Computed values

Experiment gives InBr (Cmcm) a band gap of 2.13 eV (single crystal, 2 K, wavelength-modulated absorption). At the SCAN level, InBr in Cmcm, No. 63 shows a computed band gap of 1.43 eV.
At the PBE level, SnPb2S3 in I4/mmm (remark: doubtful: the gap is so narrow that the bands may be crossed or inverted) shows a computed band gap of 0.07 eV.
At the HSE06 level, MgZnSi2N4 in P21 shows a computed band gap of 4.93 eV.
When bulk MoGe2 (phase not stated) is measured, the band gap is 0 eV (metallic, no gap). At the r2SCAN level, the (100) surface plane of alpha-MoGe₂ (12.6 Å thick) shows a computed band gap of 0.00 eV.
Measurements on bulk PbS (Fm-3m) find a band gap of 0.4 eV (298 K). According to HSE06, the (110) surface of galena (PbS) in Fm-3m (10.6 Å film) has a computed band gap of 0.49 eV.
When bulk Ge2SSe (alloy, Pnma) is measured, the band gap is 1.28 eV (optical absorption). At the PBEsol level, a sheet of Ge2SSe in P21/m (2 layers) shows a computed band gap of 1.12 eV.
At the r2SCAN level, the (100) surface plane of TiCrO₄ in Pmn2₁, No. 31 (4.4 Å thick) shows a computed band gap of 0.34 eV.
At the WC level, a (110)-cut slab of Fe (~10 Å thick, outermost Fe replaced by Ru) shows a computed band gap of 0.00 eV.
At the PBEsol level, the (101̄1) surface plane of SnSb₂S₂Te₂ in R3̄m, No. 166 (3.5 Å thick) shows a computed band gap of 0.00 eV.
According to LAK, a 2D form of ordered MoS₀.₅Se₁.₅ in P2/m, No. 10 (3 layers thick) has a computed band gap of 1.05 eV.
According to LDA (VWN), a (010) film of WMoSi4 (about 8 Å thick ({001} on the underlying tetragonal axes)) has a computed band gap of 0.00 eV.
At the LDA level, a (010)-cut slab of TiMo (approximately 12 Å thick, {110} in cubic notation) shows a computed band gap of 0.00 eV.
In experiments on bulk Si3N4 (amorphous), the band gap is 5.0 eV (298 K). At the LDA level, the (0001) surface of β-Si3N4 in P63/m (5.8 Å film) shows a computed band gap of 2.30 eV.
When bulk KF (Fm-3m) is measured, the band gap is 10.9 eV. According to HSE06@PBE, the (110) surface of KF in Fm-3m (3.8 Å film) has a computed band gap of 6.78 eV.
According to PBEsol, the (010) surface of Sc3In2GaN6 in C2/m (4.8 Å film) has a computed band gap of 0.00 eV.
According to HSE06@PBE, the (112̄0) surface plane of ordered In₀.₂₅Al₀.₇₅N in P3m1, No. 156 (6.4 Å thick) has a computed band gap of 2.62 eV.